{"compound": "ordered MnTa₀.₅Nb₀.₅O₄", "space_group": "P2, #3", "method": "TASK", "largest local magnetic moment (spin contribution) [μ_B]": 3.848}
{"compound": "C₄H₁₂Br₄FeP", "space_group": "F4̄3m, #216", "system": "+1% (001) biaxial strain", "method": "r2SCAN+rVV10", "largest local magnetic moment (spin contribution) [μ_B]": 3.861}
{"compound": "TiAl₂MnO₆", "space_group": "R3, #146", "system": "-0.5% (0001) biaxial strain", "method": "DFT (r2SCAN)", "remark": "not the ground state", "largest local magnetic moment (spin contribution) [μ_B]": 4.205, "E_strained − E_unstrained [meV/atom]": 0.745, "mean in-plane normal stress in the tension-positive convention [GPa]": -2.532}
{"compound": "GaAl₃Mn₃YO₁₂", "space_group": "R3̄, #148", "system": "↑↑↓", "method": "HISS", "largest local magnetic moment (spin contribution) [μ_B]": 3.346, "E − E(FM start) [meV per Mn atom]": -6.748}
{"compound": "CrPt2In", "space_group": "P4/mmm", "system": "-2.4% biaxial strain in the (001) plane", "method": "DFT-PBEsol", "largest local magnetic moment (spin contribution) [μ_B]": 3.413, "E_strained − E_unstrained [meV/atom]": 14.05, "mean in-plane normal stress in the tension-positive convention [GPa]": -6.030}
{"compound": "Mn₃Nb₂Ti", "space_group": "P4/mmm, #123", "system": "+3.6% axial strain in the [001] direction", "method": "LDA+SOC", "largest local magnetic moment (spin contribution) [μ_B]": 0.003}
{"compound": "CrRbTeO₆", "space_group": "P312, #149", "method": "hybrid DFT (HSE06)", "largest local magnetic moment (spin contribution) [μ_B]": 1.183}
{"compound": "RuRb₄O₄", "space_group": "C2/m, #12", "method": "HSEsol", "largest local magnetic moment (spin contribution) [μ_B]": 1.354}
{"compound": "weberite-type CrNiNa₂F₇", "system": "-1.5% (001) biaxial strain", "method": "DFT-PBEsol", "largest local magnetic moment (spin contribution) [μ_B]": 2.835, "E_strained − E_unstrained [meV/atom]": 2.966, "mean in-plane normal stress in the tension-positive convention [GPa]": -2.153}
{"compound": "perovskite MnTlF₃", "system": "+2% uniaxial deformation along [001], cell otherwise fixed", "method": "hybrid DFT (HSE06)", "largest local magnetic moment (spin contribution) [μ_B]": 4.624, "measured": "unstrained MnTlF3 (Pm-3m): ordered moment = 4.9 μB (for Mn, neutron powder diffraction)"}
{"compound": "WMnBa₂O₆", "space_group": "Fm3̄m, #225", "system": "P = 10 GPa", "method": "hybrid DFT (HSE06)", "largest local magnetic moment (spin contribution) [μ_B]": 4.524, "measured": "WMnBa2O6 (Fm-3m): ordered moment = 4.5 μB (for Mn, give or take 0.1, at 2 K, by neutron diffraction, on a powder)"}
{"compound": "Au₇CoSi₂", "space_group": "I4/mmm, #139", "system": "at the lattice parameters of CoPt₇Si₂", "method": "DFT-PBEsol", "largest local magnetic moment (spin contribution) [μ_B]": 1.589}